First-principles data

The (100) face of monoclinic MgZnGa in No. 12 (11.3 Å thick film) was studied in DFT-PBEsol, where its DOS near E$_F$ (about ±0.2 eV) equals 0.334 states/eV per atom. A (001)-oriented slab of NiAu$_2$Zn$_2$ (~11 Å thick, indexed on the ordered crystal's axes, outermost Zn replaced by Li) was studied in DFT-PBEsol, where its DOS near E$_F$ (about ±0.2 eV) equals 0.409 states/eV per atom. A (100) slab of BaMnRhP2 in I-4m2, tetragonal (5.9 Å thick film) was studied in DFT-HSE06, where its DOS near E$_F$ (about ±0.2 eV) equals 0.174 states/eV per atom, its degree of spin polarisation around E$_F$ equals -8.10 % and its maximum local spin moment equals 3.643 μ_B. Within DFT-HSE06, the (010) face of orthorhombic MgNi$_5$ in No. 65 (10.7 Å thick film) (remark: doubtful: the run may have ended in a false, metastable or unconverged electronic or spin state) is found to have a DOS near E$_F$ (about ±0.2 eV) of 0.185 states/eV per atom, a degree of spin polarisation around E$_F$ of 11.42 % and a maximum local spin moment of 1.010 μ_B. Within rMS-RPBEl, a (100) film of Rh2CoSe6 (about 9 Å thick (on the ordered crystal's own axes)) (remark: doubtful: the average over energy may be far from the value at the Fermi level itself, and can even change the other way) is found to have a DOS near E$_F$ (about ±0.2 eV) of 0.623 states/eV per atom. Within DFT-HSE06, tetragonal BaAg$_3$Sn in No. 107 is found to have a DOS near E$_F$ (about ±0.2 eV) of 0.319 states/eV per atom. Within DFT-HSE06, the (010) face of monoclinic Ag$_2$AlTe$_3$ in No. 9 (13.3 Å thick film) is found to have a DOS near E$_F$ (about ±0.2 eV) of 0.588 states/eV per atom. The (10-11) surface of PtCu6 in R-3m (6.9 Å film) was studied in r2SCAN+D3(BJ), where its DOS near E$_F$ (about ±0.2 eV) equals 0.299 states/eV per atom. The (110) face of cubic NdN (neodymium(III) nitride) in No. 225 (5.3 Å thick film) was studied in DFT-PBEsol, where its DOS near E$_F$ (about ±0.2 eV) equals 2.397 states/eV per atom, its degree of spin polarisation around E$_F$ equals 99.92 % and its maximum local spin moment equals 3.116 μ_B. The (110) surface of Ti2NbSb in P4/mmm (12.2 Å film) was studied in DFT (LDA), where its DOS near E$_F$ (about ±0.2 eV) equals 0.927 states/eV per atom. Within SG4, the (110) face of cubic V$_2$WFe in No. 225 (8.3 Å thick film) (remark: doubtful) is found to have a DOS near E$_F$ (about ±0.2 eV) of 0.937 states/eV per atom. Within DFT-PBEsol, Fe2CoNi3 in P-3m1 is found to have a DOS near E$_F$ (about ±0.2 eV) of 0.998 states/eV per atom, a degree of spin polarisation around E$_F$ of -56.54 % and a maximum local spin moment of 2.416 μ_B. Within DFT-HSE06, the (10-10) face of hexagonal Y$_3$NiIn$_2$Ga$_3$ in No. 189 (18.4 Å thick film) is found to have a DOS near E$_F$ (about ±0.2 eV) of 0.367 states/eV per atom. hexagonal Mg$_3$Y$_3$CuGe$_2$ in No. 189 was studied in DFT-PBEsol (remark: doubtful), where its DOS near E$_F$ (about ±0.2 eV) equals 0.287 states/eV per atom. Within rVV10, the (001) face of tetragonal Zr$_2$Si (dizirconium silicide) in No. 139 (7.6 Å thick film) is found to have a DOS near E$_F$ (about ±0.2 eV) of 1.204 states/eV per atom. The (110) face of orthorhombic TiVO$_4$ in No. 20 (9.2 Å thick film) was studied in WC, where its DOS near E$_F$ (about ±0.2 eV) equals 0.305 states/eV per atom, its degree of spin polarisation around E$_F$ equals 98.66 % and its maximum local spin moment equals 1.547 μ_B. The (110) face of tetragonal Mg$_4$Pt$_5$Cu in No. 123 (8.3 Å thick film) was studied in N12 (remark: doubtful), where its DOS near E$_F$ (about ±0.2 eV) equals 0.344 states/eV per atom. Within DFT-r2SCAN, the (11-20) surface of CoCu2Al3 in P3m1 (8.2 Å film) is found to have a DOS near E$_F$ (about ±0.2 eV) of 0.460 states/eV per atom, a degree of spin polarisation around E$_F$ of -12.57 % and a maximum local spin moment of 1.618 μ_B. Within r2SCAN+rVV10, FeAl in Imma is found to have a DOS near E$_F$ (about ±0.2 eV) of 0.545 states/eV per atom, a mean magnitude of the group velocity on the Fermi surface of 4.010 10⁵ m/s, a degree of spin polarisation around E$_F$ of -51.43 % and a maximum local spin moment of 2.403 μ_B. As measured, FeAl (Pm-3m) has an ordered moment of 0 μB (for Fe). The (11-20) face of trigonal UCu$_2$P$_2$ in No. 164 (3.8 Å thick film) was studied in DFT-PBEsol (remark: doubtful), where its DOS near E$_F$ (about ±0.2 eV) equals 1.367 states/eV per atom and its maximum local spin moment equals 1.849 μ_B. tetragonal La$_2$YNi$_2$B$_2$N$_3$ in No. 139 was studied in vdW-DF2, where its DOS near E$_F$ (about ±0.2 eV) equals 0.479 states/eV per atom. The (110) surface of TiTa8 in I4/mmm (13.9 Å film) was studied in vdW-DF, where its DOS near E$_F$ (about ±0.2 eV) equals 1.361 states/eV per atom. Within DFT-PBEsol, LaSc2Al2 in P4/mbm is found to have a DOS near E$_F$ (about ±0.2 eV) of 0.939 states/eV per atom, an isotropic shear modulus μ (Hill approximation) of 46.17 GPa, a VRH Young's modulus of 112.5 GPa, a second-order elastic constant C$_{11}$ of 114.5 GPa, a second-order elastic constant C$_{12}$ of 48.56 GPa and a second-order elastic constant C$_{13}$ of 35.89 GPa. The (110) face of tetragonal ordered Sr$_{2.5}$Ca$_{0.5}$Zn$_2$ in No. 123 (5.4 Å thick film) was studied in r2SCAN+D3(BJ)-ATM (remark: doubtful), where its DOS near E$_F$ (about ±0.2 eV) equals 0.845 states/eV per atom.